WMoTe4 (Pmmn), +1.5% uniaxial strain along [001] by rVV10 → average volume per atom 26.8 Å³/atom
bcc Fe by DFT (PBE) → average volume per atom 11.3 Å³/atom [experiment: volume = 11.70 Å³/atom (8 K, diffraction)]